{"formula": "c-BAs", "xc": "vdW-DF3-opt2", "atomic volume [Å3/atom]": 13.7, "experiment": "volume 13.63 Å³/atom (diffraction)"}
{"formula": "rock salt SmTe", "case": "explicit 4f valence electrons", "xc": "BLYP", "atomic volume [Å3/atom]": 37.2}